Hg3AsS4Cl (P63mc) / PBEsol / lattice constant a: 7.445 Å / c-axis lattice parameter: 8.964 Å; vs experiment: a = 7.451, c = 9.003 Å (hexagonal)
NiB (No. 63) / r2SCAN+D4 / lattice constant a: 2.903 Å / unit-cell edge length b: 7.289 Å / c-axis lattice parameter: 2.955 Å; vs experiment: a = 2.925, b = 7.396, c = 2.966 Å (diffraction, on the paper's own axes)